| Crystal | Symmetry | experimental value | Theory | Result |
|---|---|---|---|---|
| Ga2 S1 Se2 | I4_1md | - | PET-OMat-S (machine-learned potential) | elastic constant C44 16.06 GPa; Poisson's ratio (Hill average) 0.236; longitudinal speed of sound in a polycrystal 3.595 km/s; transverse speed of sound in a polycrystal 2.114 km/s; elastic Debye temperature 227.5 K |
| V4AuSiC2 | P-6m2 | - | PET-MAD-S 1.6 (machine-learned potential) | elastic constant C44 111.5 GPa; Poisson's ratio (Hill average) 0.280; longitudinal speed of sound in a polycrystal 6.369 km/s; transverse speed of sound in a polycrystal 3.522 km/s; elastic Debye temperature 514.0 K |
| C2 Ge2 Mn3 Ta1 | P3m1 | - | SevenNet-l3i5 (machine-learned potential) | elastic constant C44 63.87 GPa; Poisson's ratio (Hill average) 0.364; longitudinal speed of sound in a polycrystal 5.252 km/s; transverse speed of sound in a polycrystal 2.426 km/s; elastic Debye temperature 355.9 K |
| S2 Se4 Sn2 Ti1 | P3m1 | - | PET-OMAD-S+D3(BJ) (machine-learned potential) | elastic constant C44 16.36 GPa; Poisson's ratio (Hill average) 0.266 |
| Mg1 Ti1 Zr2 | P4/mmm | - | EAM (force field) | elastic constant C44 51.53 GPa; Poisson's ratio (Hill average) 0.354; longitudinal speed of sound in a polycrystal 5.398 km/s; transverse speed of sound in a polycrystal 2.563 km/s; elastic Debye temperature 310.4 K |
| Co2Ni2GeSi | P4mm | - | MACE-MPA-0 (machine-learned potential) | elastic constant C44 45.94 GPa; Poisson's ratio (Hill average) 0.383 |
| B1 Cu2 Ga1 Te4 | I-4 | - | PET-MAD-S 1.6 (machine-learned potential) | elastic constant C44 41.70 GPa; highest zone-centre vibration of the computed cell 464.8 cm⁻¹; Poisson's ratio (Hill average) 0.273; longitudinal speed of sound in a polycrystal 4.062 km/s; transverse speed of sound in a polycrystal 2.270 km/s; elastic Debye temperature 259.0 K |
| Cs2SiH6 | Fm-3m | - | DFT-LDA | elastic constant C44 11.16 GPa; Poisson's ratio (Hill average) 0.308; longitudinal speed of sound in a polycrystal 3.211 km/s; transverse speed of sound in a polycrystal 1.690 km/s; elastic Debye temperature 226.6 K |
| half-Heusler HfCoBi | F-43m | - | DFT (PBEsol) | elastic constant C44 59.68 GPa; Poisson's ratio (Hill average) 0.279; longitudinal speed of sound in a polycrystal 4.250 km/s; transverse speed of sound in a polycrystal 2.353 km/s; elastic Debye temperature 292.5 K |
| C3 Nb1 Si1 W1 | P3m1 | - | PET-OMat-S (machine-learned potential) | elastic constant C44 25.26 GPa; Poisson's ratio (Hill average) 0.376; longitudinal speed of sound in a polycrystal 6.052 km/s; transverse speed of sound in a polycrystal 2.696 km/s; elastic Debye temperature 389.0 K |
| Ge2 Ni3 Sn1 | P6/mmm | - | PET-OMat-S (machine-learned potential) | elastic constant C44 62.18 GPa; Poisson's ratio (Hill average) 0.275; longitudinal speed of sound in a polycrystal 5.234 km/s; transverse speed of sound in a polycrystal 2.918 km/s; elastic Debye temperature 390.7 K |
| Ca2 Co3 Pt1 | R-3m | - | MACE-MPA-0 (machine-learned potential) | elastic constant C44 39.45 GPa; Poisson's ratio (Hill average) 0.314; longitudinal speed of sound in a polycrystal 4.393 km/s; transverse speed of sound in a polycrystal 2.287 km/s; elastic Debye temperature 299.1 K |
| Al1 Mg6 Si1 | P4/mmm | - | DFT (PBEsol) | elastic constant C44 24.88 GPa; Poisson's ratio (Hill average) 0.272; longitudinal speed of sound in a polycrystal 6.358 km/s; transverse speed of sound in a polycrystal 3.561 km/s; elastic Debye temperature 436.0 K |
| Ba1 Ca3 O4 | P4/mmm | - | SevenNet-l3i5+D3(BJ) (machine-learned potential) | elastic constant C44 45.85 GPa; Poisson's ratio (Hill average) 0.255; longitudinal speed of sound in a polycrystal 6.237 km/s; transverse speed of sound in a polycrystal 3.578 km/s; elastic Debye temperature 467.9 K |
| BaZnAsF | P4/nmm | Debye temperature 292 K (polycrystal, calorimetric, T^3 term of the low-temperature specific heat) | PET-OMAD-S (machine-learned potential) | elastic constant C44 33.42 GPa; Poisson's ratio (Hill average) 0.266; longitudinal speed of sound in a polycrystal 3.893 km/s; transverse speed of sound in a polycrystal 2.199 km/s; elastic Debye temperature 264.6 K |
| C1 Hf1 N1 Ti1 | P4mm | C1 Hf1 N1 Ti1 (alloy, Fm-3m): Poisson's ratio 0.21 (sound velocity) | MACE-MPA-0 (machine-learned potential) | elastic constant C44 155.1 GPa; Poisson's ratio (Hill average) 0.232; longitudinal speed of sound in a polycrystal 7.297 km/s; transverse speed of sound in a polycrystal 4.309 km/s; elastic Debye temperature 636.5 K |
| Al1 Ir1 Rh1 Zn1 | F-43m | - | HSE06 hybrid DFT | elastic constant C44 125.3 GPa; Poisson's ratio (Hill average) 0.276; longitudinal speed of sound in a polycrystal 5.623 km/s; transverse speed of sound in a polycrystal 3.129 km/s; elastic Debye temperature 438.0 K |
| Ag3 Bi1 Te4 | I4/mmm | - | PET-OMat-S (machine-learned potential) | elastic constant C44 9.35 GPa; Poisson's ratio (Hill average) 0.348; longitudinal speed of sound in a polycrystal 3.105 km/s; transverse speed of sound in a polycrystal 1.498 km/s; elastic Debye temperature 165.6 K |
| C1 Mg1 Ti1 Zr2 | P4/mmm | - | PET-OMAD-S (machine-learned potential) | elastic constant C44 71.93 GPa; Poisson's ratio (Hill average) 0.233; longitudinal speed of sound in a polycrystal 6.594 km/s; transverse speed of sound in a polycrystal 3.892 km/s; elastic Debye temperature 494.5 K |
| Al3 As2 In1 N2 | P3m1 | - | PET-MAD-S 1.6 (machine-learned potential) | elastic constant C44 40.11 GPa; Poisson's ratio (Hill average) 0.299; longitudinal speed of sound in a polycrystal 5.962 km/s; transverse speed of sound in a polycrystal 3.190 km/s; elastic Debye temperature 409.4 K |
| CaAl2Si2 | P63/mmc | CaAl2Si2 (CaAl2Si2 type, P-3m1): Debye temperature 390 K (calorimetric, relaxation calorimetry) | PET-OMAD-S (machine-learned potential) | elastic constant C44 26.27 GPa; Poisson's ratio (Hill average) 0.280; longitudinal speed of sound in a polycrystal 6.466 km/s; transverse speed of sound in a polycrystal 3.576 km/s; elastic Debye temperature 432.4 K |
| Ba4SbTe2Cl | I4/mmm | - | PET-MAD-S 1.6 (machine-learned potential) | elastic constant C44 12.19 GPa; Poisson's ratio (Hill average) 0.237; longitudinal speed of sound in a polycrystal 3.297 km/s; transverse speed of sound in a polycrystal 1.937 km/s; elastic Debye temperature 183.3 K |
| Al2 Ni1 Pt1 | Fm-3m | - | DFT (PBEsol) | elastic constant C44 102.8 GPa; Poisson's ratio (Hill average) 0.380 |
| Pb2 S2 Sn1 Te1 | P3m1 | - | DFT (PBEsol) | elastic constant C44 49.22 GPa; Poisson's ratio (Hill average) 0.263; longitudinal speed of sound in a polycrystal 3.611 km/s; transverse speed of sound in a polycrystal 2.047 km/s; elastic Debye temperature 224.9 K |
| Al1 Cu2 Pt1 | P4/mmm | - | MACE-MPA-0 (machine-learned potential) | elastic constant C44 84.70 GPa; Poisson's ratio (Hill average) 0.342; longitudinal speed of sound in a polycrystal 4.767 km/s; transverse speed of sound in a polycrystal 2.337 km/s; elastic Debye temperature 329.8 K |
| B2 Cd1 Ge1 O6 | R-3 | - | PET-OMat-S (machine-learned potential) | elastic constant C44 40.86 GPa; Poisson's ratio (Hill average) 0.303; longitudinal speed of sound in a polycrystal 6.754 km/s; transverse speed of sound in a polycrystal 3.587 km/s; elastic Debye temperature 551.7 K |
| As2 Ga3 In1 N2 | R3m | - | PET-OMat-S (machine-learned potential) | elastic constant C44 29.92 GPa; Poisson's ratio (Hill average) 0.328; Vickers hardness (empirical estimate) 4.411 GPa; longitudinal speed of sound in a polycrystal 4.492 km/s; transverse speed of sound in a polycrystal 2.274 km/s; elastic Debye temperature 287.2 K |
| In1 O1 Y2 Zr1 | P4/mmm | - | MACE-MPA-0 (machine-learned potential) | elastic constant C44 57.48 GPa; Poisson's ratio (Hill average) 0.259; longitudinal speed of sound in a polycrystal 4.821 km/s; transverse speed of sound in a polycrystal 2.750 km/s; elastic Debye temperature 330.1 K |
| As4 Se3 | R-3m | - | rVV10 | elastic constant C44 25.64 GPa; Poisson's ratio (Hill average) 0.259 |
| Ba1 Mg1 Zn2 | Fm-3m | - | DFT (PBEsol) | elastic constant C44 9.29 GPa; Drude plasma energy (mean over directions) 3.366 eV; resistivity times mean free path, ρλ (mean over directions) 21.54 10⁻¹⁶ Ω m²; Poisson's ratio (Hill average) 0.356; longitudinal speed of sound in a polycrystal 3.178 km/s; transverse speed of sound in a polycrystal 1.504 km/s |
| Pb4Cd2SeTe5 | P3m1 | - | PET-OMat-S (machine-learned potential) | elastic constant C44 15.08 GPa; Poisson's ratio (Hill average) 0.393; longitudinal speed of sound in a polycrystal 2.659 km/s; transverse speed of sound in a polycrystal 1.117 km/s; elastic Debye temperature 118.3 K |
| C1 Cu1 S2 Ta2 | P3m1 | - | PET-OMAD-S (machine-learned potential) | elastic constant C44 25.05 GPa; Poisson's ratio (Hill average) 0.373; longitudinal speed of sound in a polycrystal 4.750 km/s; transverse speed of sound in a polycrystal 2.138 km/s; elastic Debye temperature 295.9 K |